Simulation summary

Li3Zr3Pd2PtGa3 (Imm2) by PET-OMat-S+D3(BJ) (machine-learned potential) => atomic volume 15 Å³/atom
NbVRu2 (P4/mmm) by DFT (r2SCAN) => atomic volume 15 Å³/atom
Ti6Zn2C (P-62m) by DFT-PBEsol => atomic volume 14 Å³/atom
orthorhombic tungsten diphosphide, ε_biax = -1% in the (001) plane by MS-B86bl => atomic volume 14 Å³/atom [experimental value: unstrained WP2 (Cmc21): volume 14.64 Å³/atom (diffraction)]
WIr4Al5 (P4/mmm) by hybrid DFT (HSE06) => atomic volume 14 Å³/atom
LaCoAl5 (P4/mmm) by DFT-PBEsol => atomic volume 18 Å³/atom
ordered Si0.375Ge0.625 (Pmm2) by GFN1-xTB (tight binding) => atomic volume 23 Å³/atom
ordered Si0.5Ge0.5 (P63mc) by hybrid DFT (HSE06) => atomic volume 21 Å³/atom
PbSi3C3Sn (Pm), ε_biax = -2% in the (001) plane by DFT-PBEsol => atomic volume 15 Å³/atom
HfSeH2 (R3m) by HISS => atomic volume 12 Å³/atom
Al3NAs2 (I-4m2) by DFT (r2SCAN) => atomic volume 18 Å³/atom
SnPS3 (R-3) by r2SCAN+rVV10 => atomic volume 24 Å³/atom [experimental value: SnPS3 (P21/c): volume 22.66 Å³/atom (diffraction)]